Simulation summary

MnFe₃ in #187; LDA; lattice constant a: 2.416 Å; lattice constant c: 7.648 Å
platinum disulfide in #164, free-standing 2D crystal, 1 layer thick; rVV10; electron affinity: 4.71 eV
orthorhombic PtSi in Pnma; PBE; lattice constant a: 5.657 Å; lattice constant b: 3.636 Å; lattice constant c: 5.978 Å; vs lab value: a = 5.577, b = 3.587, c = 5.916 Å (diffraction, on the paper's own axes)
Ti₂NbN₃(001) surface in #139, t_film = 19.2 Å; PBEsol; density of states within about 0.2 eV of the Fermi level: 0.428 states/eV per atom
BaSrTi2O6 in R3m, V substituting for Ti (site 1 of 2), 1 in 8; PBEsol; substitution energy: 2.32 eV
MoCrC₂ in #164; SevenNet-0 (machine-learned potential); shear modulus (Hill average): 90.65 GPa; Young's modulus (Hill average): 243.4 GPa; elastic constant C11: 310.7 GPa; elastic constant C12: 193.3 GPa; elastic constant C13: 202.8 GPa; elastic constant C33: 598.2 GPa
InGaSe₂, free-standing 2D crystal; PBEsol (remark: doubtful); ionization energy: 5.31 eV
WMoO₆ in #6, free-standing 2D crystal, thickness of 2 layers; vdW-DF-C09; cleavage energy: 0.57 J/m2
stage-1 LiC₆, biaxially strained by -3% in the (0001) plane; PBE; density of states within about 0.4 eV of the Fermi level: 0.164 states/eV per atom
barium calcium tungstate in #87, neutral Ba vacancy (V_Ba), 40-atom supercell, referenced to the pure elements; PBEsol; defect formation energy: 8.70 eV
SnSiGe₂ in #24; PBEsol; mean distance from Sn to its 4 nearest neighbours: 2.613 Å
Au in Im-3m, (110) surface, 11.7 Å film; PW91; density of states within about 0.2 eV of the Fermi level: 0.302 states/eV per atom
V2MoWO8 in P1; revPBE; calculated band gap: 0.00 eV
SnSi2Ge3 in I-4m2, (100) surface, 8.2 Å film, hydrogen-capped; HSE06@PBE; ionization energy: 4.73 eV
Hf₂Si₂PI in #99; PET-OMat-S (machine-learned potential); volume: 19.5 Å³/atom
PbBr2 in P3m1, sheet, 4 layers; HSE06@PBE (remark: doubtful); electron affinity: 4.01 eV